Mg4MnSe2Te3 (Imm2) by AM05 (remark: not the ground state) -> magnetic moment 0.50 μB per atom
MgCd2ZnTe4 (Pmm2) by r2SCAN -> volume 33.1 Å³ per atom
Cd4ZnS4Se (R3m), under biaxial strain of +1.2% in the (0001) plane by HISS+SOC -> theoretical band gap 2.43 eV
Ga4InAl2N7 (R3m) by r2SCAN -> theoretical smallest direct gap 2.242 eV
SrLaZnNbO6 (P1) by SevenNet-0 (machine-learned potential) -> lowest optical phonon at the zone centre (negative if imaginary) 48.06 cm⁻¹
In4GaP2Sb3 (R3m), under biaxial strain of +2% in the (0001) plane by r2SCAN (remark: without LO-TO splitting) -> highest zone-center phonon 332 cm⁻¹
15R-SiC (R3m), +1.6% uniaxial strain along [11-20] by r2SCAN -> energy relative to the unstrained cell 3.983 meV/atom, uniaxial stress, positive in tension 7.638 GPa
magnesium acetylide (P4_2/mnm) by LDA -> volume 12.2 Å³ per atom
FeB-type hafnium monosilicide, at p = 2.5 GPa by PET-OMAD-S (machine-learned potential) -> lowest optical phonon at the zone centre (negative if imaginary) 110.8 cm⁻¹
Cd2ZnSeTe2 (Cm) by PET-MAD-S 1.6 (machine-learned potential) -> volume 30.7 Å³ per atom
calcium sulfide (P6_3/mmc), ε_[11-20] = -1%, uniaxial by r2SCAN -> energy relative to the unstrained cell 0.758 meV/atom, uniaxial stress, positive in tension -0.958 GPa
InGa2AlAs4 (Pmm2), -0.8% biaxial strain in the (001) plane by HSE06 -> longest distance from As to its first shell of neighbours 2.605 Å, strain normal to the (001) plane 0.737 %
rutile-type chromium dioxide by SOGGA (remark: not the ground state) -> volume 9.2 Å³ per atom; vs observed: volume = 9.50 Å³/atom (diffraction)
RbVTe3 (C222_1) by MACE-MPA-0 (machine-learned potential) (remark: doubtful: it relaxed to a cell whose proportions differ from the given one's by over 8%) -> volume 34.9 Å³ per atom
Ni6In5Sn (R32), shear strain of +0.75% between the [0001] and [1-100] directions by PET-OMAD-S (machine-learned potential) -> energy relative to the unstrained cell 0.178 meV/atom, shear stress 0.441 GPa
GeSiCSn (R3m) by r2SCAN -> lattice constant a 3.735 Å, lattice constant c 18.38 Å, density 5.191 g/cm³, mean distance to the nearest neighbour 2.096 Å
Sr3TaVO8 (R3m) by r2SCAN -> volume 14.9 Å³ per atom
niobium monotelluride (P-6m2) by PBEsol -> formation energy -0.21 eV per atom
Ba4SrAu2S2O6 (C2/m) by HSE06 -> theoretical band gap 2.55 eV
Y2C electride (R-3m), +1.5% shear strain between [11-20] and [1-100] by r2SCAN -> density of states within about 0.2 eV of the Fermi level 0.770 states/eV per atom, mean Fermi velocity 2.299 10⁵ m/s, energy relative to the unstrained cell 0.837 meV/atom, shear stress 0.777 GPa
LiLa2CuO2S2 (P-4m2), +1.6% biaxial strain in the (100) plane by r²SCAN+D4 -> theoretical smallest direct gap 2.322 eV
Ga4P3Sb (P3m1) by WC -> volume 22.5 Å³ per atom
NaLuRuH6 (F-43m) by r2SCAN -> static dielectric constant 12.4
Cd2PbHgSTe3 (Pm) by GW (G0W0@HSE06) -> theoretical band gap 1.11 eV
GaAl4N5 (Immm), ε_[010] = -3%, uniaxial by PET-OMat-S (machine-learned potential) -> mean lattice thermal conductivity at 300 K 22.56 W/(m K), mean lattice thermal conductivity at 300 K with a single isotope of each element 22.69 W/(m K)
ilmenite-type calcium stannate by TM -> formation energy -2.42 eV per atom
Nb3MoS8 (R3m), under biaxial strain of +1.5% in the (0001) plane by rVV10 -> strain normal to the (0001) plane -0.783 %
zinc-blende SiGe by HSE06 -> theoretical smallest direct gap 2.591 eV
RuPt2Al4 (R-3m) by PET-OMAD-S (machine-learned potential) (remark: without LO-TO splitting) -> highest zone-center phonon 351 cm⁻¹
HgHfF6 (R-3) by HSE06 -> volume 19.8 Å³ per atom
TiZr2Si2 (P4/mbm) by PET-MAD-S 1.6 (machine-learned potential) -> bulk modulus 121 GPa
Cd2SSe (Pmc2_1) by r2SCAN -> theoretical band gap 1.32 eV